Computed values

PBE predicts that InGaPAs (space group P3m1) (-3% uniaxial strain along [0001], other dimensions held) has a strain energy of 9.814 meV atom⁻¹ and a uniaxial stress (tension positive) of -4.187 GPa.

PBE gives LaYScAlO6 (space group R3) (+2.4% biaxial strain in the (10-10) plane, other dimensions held) (remark: doubtful) a CBM effective mass of 4.42 m₀.

PET-OMat-S (machine-learned potential) gives Fe6PtCu (space group P4/mmm) a GH of 43.82 GPa, a VRH-averaged elastic modulus E of 118.8 GPa, a stiffness matrix element C11 of 172.6 GPa, a stiffness matrix element C12 of 111.2 GPa, a stiffness matrix element C13 of 129.4 GPa and a stiffness matrix element C33 of 147.4 GPa.

PBE gives cubic PbTiO3 (space group Pm-3m) an atomic volume of 12.6 Å3/atom. Measurements on PbTiO3 (P4mm) find a volume of 12.62 Å³/atom (298 K, diffraction).

PBEsol+U predicts that Li6CdO4 (space group P42/nmc) has an atomic volume of 10.0 Å3/atom.

PBE+U predicts that VF2 (space group P42/mnm) (+0.5% biaxial strain in the (001) plane) has a directionally averaged hole effective mass (harmonic mean) of 3.079 m₀, a highest spin magnetic moment among all atomic sites of 2.792 Bohr magnetons, a strain energy of 0.284 meV atom⁻¹ and an average of the two in-plane principal stresses (tension taken as positive) of 0.701 GPa.

HSEsol predicts that a 2D slab of GeSb2Se4 (-1% uniaxial strain in its plane, at right angles to a shortest lattice vector) (remark: doubtful) has an E_vac − E_VBM of 5.05 eV.

LDA predicts that a 2D slab of ordered Sn0.5Ge0.5Bi2Te4 (+1% uniaxial strain in its plane, at right angles to a shortest lattice vector) (remark: doubtful) has an electron affinity of 5.13 eV.

TPSS predicts that TaVSe2 (space group R-3m) (remark: doubtful) has a near-Fermi-level density of states (DOS, window half-width ≈ 0.2 eV) of 1.083 states/eV per atom and an avg. Fermi velocity vF of 3.411 10⁵ m/s.

PBE+U predicts that RbInMn2F10 (space group Pmma) has a total magnetic moment per atom of 0.57 Bohr magnetons per atom.

rigid-ion Morse (force field) predicts that Mg5ZnO6 (space group P31m) (+3% biaxial strain in the (10-10) plane) has a strain energy of 9.144 meV atom⁻¹ and an average of the two in-plane principal stresses (tension taken as positive) of 4.376 GPa.

PBE predicts that ScBiFe2O6 (space group R3) (spins ferromagnetic) has a lattice parameter along the a axis of 5.445 angstrom, a lattice parameter c of 14.37 angstrom, a calculated density of 6.233 g/cm3 and a mean nearest-neighbour distance of 2.000 angstrom.